DFT results

At the r²SCAN level, rhombohedral DyCuS2 (R-3m) shows a V/N of 25.3 Å3/atom. When DyCuS2 (Pnma) is measured, the volume is 20.95 Å³/atom (diffraction). At the r²SCAN level, the (10-11) surface of Be11PdSe12 (P321) (remark: perhaps lowered by a distortion) shows a surface energy of 0.09 J/m². According to r2SCAN+rVV10, chalcopyrite InAlAs2 has a G of 36 GPa and an E of 92 GPa. At the r²SCAN level, orthorhombic La2Al9 (Cmcm) shows a G of 26 GPa and an E of 70 GPa. According to r²SCAN, tetragonal Fe5ZnB2 (I4/mcm) has a D_calc of 7.49 g/cc, an energy relative to the most stable decomposition products of 103 meV/atom, a cohesive energy Ec of 4.73 eV atom⁻¹ and a DOS at EF of 0.42 per eV per atom. According to HSE06, as a correction to r2SCAN+U+rVV10, a triclinic TiWSiO4(PO4)2(110) slab (P-1) (remark: a learned potential puts a cut that couldn't be used 0.15 J/m² lower) has an IP_HSE06 of 10.02 eV and an EA (HSE06, most stable surface) of 5.97 eV. According to HSE06 with spin-orbit coupling, cubic In8AsP7 (F-43m) has a theoretical Eg of 1.22 eV. At the r2SCAN+rVV10 level, orthorhombic bismuth dioxide (Pna21) shows a D_calc of 9.19 g/cc, an energy relative to the most stable decomposition products of 7 meV/atom and a cohesive energy Ec of 3.92 eV atom⁻¹.